Simulation summary

compound & symmetry & system & measured & theory & calculated lowest direct band-gap energy E$_{dir}$ [eV] \\
\hline
BaSrTi$_2$O$_6$ & #225 & - & BaSrTi2O6 (alloy, Pm-3m): smallest direct gap 3.96 eV (film, optical transmittance) & WC & 1.764 \\
BaSrZr$_2$O$_6$ & #123 & (001)-plane biaxial strain: +0.75% & - & HSE06@PBE & 5.386 \\
Sc2InBN4 & P2/m & - & - & r2SCAN & 1.609 \\
Rb$_2$Cs$_2$Se$_3$S$_3$ & #8 & - & - & SCAN & 1.326 \\
HfNiSi & F-43m & -2.25% biaxial strain in the (001) plane & - & GW (G₀W₀@PBE) & 1.853 \\
BiSbSTe$_2$ & #160 & - & - & HSE06@PBE & 0.178 \\
GeSi$_2$O$_6$ & #5 & - & - & GW (G₀W₀@PBE) & 7.902 \\
W$_3$MoS$_2$Se$_6$ & #156 & (0001)-plane biaxial strain: -1.6% & - & HSE06@PBE & 1.529 \\
ordered Cd$_{0.5}$Zn$_{0.5}$Te & #26 & - & - & rSCAN & 1.234 \\
Ge$_2$SnN$_4$ & #6 & - & - & HSE06@PBE & 2.394 \\
Al$_2$AsPO$_8$ & #16 & (100)-plane biaxial strain: -1.6% & - & PBE+D3(BJ) & 3.683 \\
zinc-blende CdSe & F-43m & - & band gap 1.7 eV (sphalerite, 300 K, direct) & HSE06@PBE & 1.256 \\